DFT results

At the PBE+U level, cubic ZnFe5O8 in F-43m, no. 216 (remark: not the ground state) shows a magnetic moment of 1.7 Bohr magnetons per atom. Measurements on Zn0.5Fe2.5O4 (alloy, spinel, Fd-3m) find a saturation moment per atom of 0.829 μB.
At the DFT (PBEsol) level, the (110) facet of γ-CuBr in F-43m, no. 216 (11.8 Å thick) (remark: doubtful: the cells may differ in a second way, such as a distortion that only some of them made, so their differences needn't come from the stated change) shows an IP of 5.3 eV.
At the DFT (PBEsol) level, a (100)-cut slab of NiSi (approximately 8 Å thick, with Al on the outermost Si sites) shows an avg. NN distance rNN of 2.280 Å, a thickness t measured between outermost atomic centres of 6.831 Å and a distance from a substituent to the closest unsubstituted atom of the slab of 2.332 Å.
At the SevenNet-l3i5 (machine-learned potential) level, orthorhombic SiSe2 in Fdd2, no. 43 shows an E_form of -0.5 eV/atom. In the lab, SiSe2 (Ibam) shows a formation enthalpy of -180 kJ/mol (298 K, thermochemical tables).
At the PET-MAD-S 1.6 (machine-learned potential) level, Sb_Te in tetragonal BiCuOTe in P4/nmm, no. 129 (substituted fraction x = 1/8) shows a substitutional energy of 0.8 eV.
At the HSE06@PBE level, the (010) surface of Ga3InN4 in Cm (5.0 Å film) shows a computed band gap of 1.8 eV. Experimentally, In0.25Ga0.75N (alloy, wurtzite, P63mc) has a band gap of 2.71 eV (film, spectroscopic ellipsometry).
At the DFT (PBE) level, the (010) facet of monoclinic LuLaO3 in P21/m, no. 11 (7.5 Å thick) shows an EA of 1.4 eV.
According to DFT (PBE), tetragonal ordered BeSi0.5Ge0.5As2 in I-4, no. 82 has a CBM effective mass of 0.30 m_e.
At the DFT (PBEsol) level, the (11-20) surface of In3AsSb2 in P3m1 (6.8 Å film) shows an EA of 4.5 eV.
According to PBE+D3(BJ), As substituting for S (next to 3 Hf) in HfZrS2Se2 in P3m1 (under +1% of biaxial strain in the (0001) plane, 1 in 8) has an a-axis lattice constant of 3.709 Å, a c of 11.67 Å, a mean dopant–neighbour distance over the 3 closest atoms of 2.658 Å and a change in average atomic volume of -0.697 %.
At the DFT (LDA) level, the (11-20) surface of Zn2SeTe in P3m1 (4.1 Å film) shows an EA of 3.3 eV.
At the PBE+D3(BJ) level, orthorhombic ordered WS1.5Te0.5 in Pmn21, no. 31 shows an a-axis lattice constant of 3.239 Å, a unit cell dimension b of 5.571 Å, a c of 12.77 Å, a crystal density of 8.528 g/cm^3, an avg. NN distance rNN of 2.458 Å and an average spacing between adjacent layers of 6.382 Å.
According to DFT (r2SCAN), rhombohedral ordered In0.5Al0.5GaO3 in R3, no. 146 (remark: doubtful) has a direction-averaged hole mass mh (harmonic mean) of 1.628 m_e.
At the DFT (PBE) level, the (001) facet of tetragonal RuWO4 in P-421m, no. 113 (17.0 Å thick) shows an IP of 5.2 eV.
At the DFT (PBE) level, the (100) surface of Sr4As2O in I4/mmm (9.7 Å film) shows a computed band gap of 0.5 eV.
According to RPBE, Zn_Be in cubic NiBe4Si in F-43m, no. 216 (substituted fraction x = 1/16) (remark: doubtful: it includes the strain energy of another functional's geometry) has a substitutional energy of 1.2 eV.
According to optB88-vdW, a two-dimensional (2D) nanosheet of rhombohedral GeBiSbTe4 in R3m, no. 160 (number of layers: 1) (remark: doubtful) has an EA of 4.9 eV.
According to PW91, tetragonal MnZrBa2O6 in P4/mmm, no. 123 (remark: not the ground state) has a magnetic moment of 0.3 Bohr magnetons per atom.
According to DFT (PBE), a (001) film of Fe2NiO3 (about 13 Å thick, with Cr for the outermost Fe) (remark: doubtful) has a magnetic moment of 1.5 Bohr magnetons per atom.
According to PBE+D3(BJ), the (010) facet of orthorhombic ZnBe3O4 in Amm2, no. 38 (17.0 Å thick) has a computed band gap of 2.5 eV.
At the DFT (PBE) level, neutral V_Be (10-fold site) in monoclinic TiBe12 in C2/m, no. 12 (26-atom simulation cell) shows an average DOS within approximately ±0.4 eV of the Fermi level of 0.222 states/eV per atom.
According to PBE+D3(BJ), the (11-20) facet of rhombohedral ordered Cd0.5Zn0.5Se in R3m, no. 160 (8.1 Å thick) has an EA of 4.0 eV.
According to DFT (LDA), the (110) facet of tetragonal TaVC2 in P4/mmm, no. 123 (8.6 Å thick) has an average DOS within approximately ±0.2 eV of the Fermi level of 0.547 states/eV per atom.
According to DFT (PBE), the (0001) surface of ilmenite-type MgGeO3 in R-3 (4.6 Å film) has a computed smallest valence-to-conduction band gap at the same k-point of 3.347 eV. When bulk MgGeO3 (Pbca) is measured, the optical gap is 5.68 eV (polycrystal, 295 K, diffuse reflectance).